DFT results

We ran DFT-PBEsol on ZnTiCO (R3m) and found that its computed band gap is 0.00 eV. We ran DFT-PBEsol on La₃ReO₈ (Cmcm, no. 63) (+0.5% uniaxial deformation along [100]) and found that its computed band gap is 1.82 eV. As measured, unstrained TiO2 (anatase, I41/amd) has a band gap of 3.2 eV (bulk value). We ran GLLB-SC on TiO₂ (P4₂/nmc, no. 137) (using the ZrO₂ cell parameters) and found that its computed band gap is 3.45 eV. We ran PBE+D3(BJ) on TiSnS₄ (P3̄m1, no. 164) (+2.4% (0001) biaxial strain, out-of-plane dimension fixed) and found that its computed band gap is 0.30 eV. We ran DFT-PBE on Zr₃Mg (Pm3̄m, no. 221) and found that its computed band gap is 0.00 eV. We ran PBE+D3(BJ) on TaMoS₂Se₂ (P3m1, no. 156) (biaxial ε_∥ = +3%, (0001) plane) and found that its computed band gap is 0.00 eV. When Hf4CN3 (Cmmm) (+3% biaxial strain in the (100) plane) is calculated with DFT-PBEsol, the computed band gap is 0.00 eV. We ran r2SCANh on ordered AgIn₀.₅Ga₀.₅O₂ (P2/m, no. 10) and found that its computed band gap is 1.55 eV. When Mg₅ZnO₆ (C2/m, no. 12) is calculated with AM05, the computed band gap is 3.44 eV. We ran HSEsol on ordered KO₃Br₀.₅Cl₀.₅ (R3m, no. 160) (+3.6% uniaxial deformation along [11̄00]) and found that its computed band gap is 5.84 eV. When unstrained Mn3SnC (Pm-3m) is measured, the band gap is 0 eV (a metal, no gap). When Mn₃SnC (Pm3̄m, no. 221) (biaxial ε_∥ = +1.2%, (111) plane) is calculated with DFT-PBEsol, the computed band gap is 0.00 eV. We ran PW91 on HfGeSi₂O₈ (Pmmm, no. 47) (under an applied pressure of 10 GPa) and found that its computed band gap is 1.96 eV.